Calculated properties

diindium trisulfide [C2/m]; LDA; calculated band gap: 0.78 eV; vs lab value: In2S3 (beta, tetragonal, I41/amd): band gap 2.0 eV (single crystal, optical absorption)
TiAuGa [F-43m], under biaxial strain of -3.6% in the (001) plane; TPSSh; calculated band gap: 0.87 eV
Tl2AlH5 [P4/mmm]; PBEsol; calculated band gap: 0.60 eV
CO2 [C2]; r²SCAN; calculated band gap: 8.48 eV